Computed values

Q: What does r2SCAN+rVV10 give for AgCuAl2O4 (No. 187) (-1.2% biaxial strain in the (0001) plane)?
A: The volume is 10 Å³/atom.

Q: What does GGA-PBEsol give for open-framework elemental silicon (Si24) (-1.6% uniaxial strain along [010])?
A: The volume is 21 Å³/atom.
In experiments on unstrained Si (Fd-3m), the volume is 20.02 Å³/atom (diffraction).

Task: estimate the PET-OMat-S (machine-learned potential) result for ordered ZrTiGe0.5Si0.5 (No. 99) (+2% biaxial strain in the (001) plane).
Answer: volume 18 Å³/atom

Task: estimate the rVV10 result for chromium(VI) fluoride (CrF6) (No. 148) (at 1 GPa).
Answer: volume 12 Å³/atom

Q: What does SOGGA11 give for CaHfIr (No. 129)?
A: The volume is 26 Å³/atom.

Task: estimate the GGA-PBEsol result for ordered Sn0.5Ge0.5O2 (No. 119) (+2% biaxial strain in the (001) plane).
Answer: volume 12 Å³/atom

Task: estimate the HSE03 result for Rb2SF4Cl2 (No. 87).
Answer: volume 25 Å³/atom

Q: What does SevenNet-l3i5+D3(BJ) (machine-learned potential) give for CsNaO (No. 129)?
A: The volume is 21 Å³/atom.

Q: What does r²SCAN give for SrCa2Ag (No. 99)?
A: The volume is 36 Å³/atom.

Task: estimate the MACE-MPA-0 (machine-learned potential) result for ε1-tricopper germanide (-1% uniaxial strain along [001]).
Answer: volume 13 Å³/atom

Task: estimate the rigid-ion Morse (force field) result for ordered Mg0.75Zn0.25O (No. 6).
Answer: volume 12 Å³/atom

Task: estimate the PET-OMat-S (machine-learned potential) result for silver tetraiodocadmate (Ag2CdI4) (No. 121).
Answer: volume 40 Å³/atom

Task: estimate the HISS+SOC result for ordered BeSnP1.5Sb0.5 (No. 5).
Answer: volume 21 Å³/atom

Task: estimate the EAM (force field) result for CoPdNi4 (No. 156) (+2.4% uniaxial strain along [11-20]).
Answer: volume 12 Å³/atom

Q: What does vdW-DF2 give for strontium magnesium tetrafluoride (SrMgF4) (No. 88)?
A: The volume is 15 Å³/atom.
Measurements on SrMgF4 (P21) find a volume of 13.20 Å³/atom (150 K, diffraction).

Task: estimate the MACE-MPA-0 (machine-learned potential) result for Ba4PO (No. 10).
Answer: volume 41 Å³/atom